Simulation summary

## CuBiBr₄ in Cmmm
DFT (PBE) results
remark: without LO-TO splitting
ω_max(Γ): 170 cm-1

## β-silicon nitride, (0001) plane strained biaxially by -0.8%
DFT (PBEsol) results
remark: without LO-TO splitting
ω_max(Γ): 1054 cm-1
lab value: unstrained Si3N4 (P63/m): highest zone-centre phonon 1047 cm⁻¹ (Raman)

## ordered Si₀.₅Ge₀.₅ in Pmma, (100) plane strained biaxially by +2.4%
DFT (PBEsol) results
remark: without LO-TO splitting
ω_max(Γ): 466 cm-1
lab value: Si0.5Ge0.5 (diamond-type random alloy, Fd-3m): highest zone-centre phonon 490 cm⁻¹ (film, 300 K, Raman scattering)

## ordered In₀.₄Ga₀.₆P in R3m
GFN1-xTB (tight binding) results
remark: without LO-TO splitting
ω_max(Γ): 377 cm-1

## LaRu₃Si₂ in P6/mmm
DFT (PBE) results
remark: without LO-TO splitting
ω_max(Γ): 410 cm-1

## Sr₂HfGeO₆ in Fm3̄m
DFT (PBEsol) results
remark: without LO-TO splitting
ω_max(Γ): 839 cm-1

## ordered Ge₀.₁₂₅Si₀.₈₇₅ in Pmm2, under an applied pressure of 1 GPa
DFT (LDA) results
remark: without LO-TO splitting
ω_max(Γ): 518 cm-1

## chalcopyrite silver indium diselenide, (001) plane strained biaxially by -1%
DFT (PBEsol) results
remark: without LO-TO splitting
ω_max(Γ): 205 cm-1
lab value: unstrained AgInSe2 (I-42d): highest zone-centre phonon 219 cm⁻¹ (single crystal, polarised far-infrared reflectivity at room temperature)

## cubic zirconium mononitride
DFT (PBEsol) results
remark: without LO-TO splitting
ω_max(Γ): 501 cm-1

## Cs₂SnClI₅ in I4mm, under an applied pressure of 4 GPa
PET-OMat-S (machine-learned potential) results
remark: without LO-TO splitting
ω_max(Γ): 253 cm-1

## Ge₅Si in Imm2, (001) plane strained biaxially by +0.75%
PET-OMAD-S (machine-learned potential) results
remark: without LO-TO splitting
ω_max(Γ): 374 cm-1

## In4PAs3 in P-43m
DFT (r2SCAN) results
remark: without LO-TO splitting
ω_max(Γ): 297 cm-1